Simulation summary

Within r²SCAN+U+rVV10, C12H18Dy2N2NiO20 (space group P-1, triclinic) is found to have an elastic tensor component C11 of 49.4 GPa, an elastic tensor component C12 of 17.9 GPa, an elastic tensor component C13 of 27.2 GPa, an elastic tensor component C22 of 28.8 GPa, an elastic tensor component C23 of 17.3 GPa and an elastic tensor component C33 of 62.4 GPa.
Within r2SCAN meta-GGA, intermetallic Ca3YIn2 (space group Pmc2_1, orthorhombic) is found to have an incompressibility of 36 GPa.
CsPTeSe3 (space group C2/m, monoclinic) was studied in r²SCAN+rVV10, where its mean Bader atomic volume of cesium equals 36.9 Å3, its mean Bader atomic volume of phosphorus equals 14.6 Å3, its mean Bader atomic volume of tellurium equals 37.6 Å3 and its mean Bader atomic volume of selenium equals 34.0 Å3.
Within r²SCAN+rVV10, sodium mercury palladium chloride (Na2HgPdCl6) (space group P1, triclinic) is found to have a mean Bader atomic volume of sodium of 9.4 Å3, a mean Bader atomic volume of mercury of 21.8 Å3, a mean Bader atomic volume of palladium of 17.7 Å3 and a mean Bader atomic volume of chlorine of 31.1 Å3.
Ta5Nb7 (space group Cmmm) was studied in r2SCAN meta-GGA, where its average Bader charge of Ta equals -0.08 e and its average Bader charge of Nb equals 0.06 e.
Within r2SCAN meta-GGA, MgTi4Co5 (space group P4/mmm) is found to have a ΔHf of -0.32 eV/atom.
YTa(PO4)2(SO4) (space group Cc, monoclinic) was studied in r2SCAN meta-GGA, where its minimum S–O interatomic distance equals 1.44 angstrom, its minimum P–O interatomic distance equals 1.49 angstrom, its minimum Ta–O interatomic distance equals 1.90 angstrom and its minimum Y–O interatomic distance equals 2.16 angstrom.
FrNa3Li12Ge4O16 (space group I4/m, tetragonal) was studied in r2SCAN meta-GGA, where its average Bader charge of Fr equals 0.85 e, its average Bader charge of Na equals 0.88 e, its average Bader charge of Li equals 0.89 e, its average Bader charge of Ge equals 2.36 e and its average Bader charge of O equals -1.48 e.
scandium hafnium selenide (Sc2HfSe4) (space group Cmmm, orthorhombic) was studied in r2SCAN meta-GGA, where its ε2^inter(3 eV) equals 7.1 and its ε2^inter(5 eV) equals 7.8.
intermetallic HfZr2Sn (space group P4/mmm, tetragonal) was studied in r2SCAN meta-GGA, where its incompressibility equals 109 GPa.
Ba2As2Se5 (space group Ima2) was studied in r²SCAN+rVV10, where its mean atomic volume equals 30.8 Å³ per atom. When Ba2As2Se5 (P21) is measured, the volume is 29.21 Å³/atom (293 K, diffraction).
Within r2SCAN meta-GGA, BiPoO4 (space group Cc) is found to have a computed minimum direct band gap with spin-orbit coupling of 1.29 eV.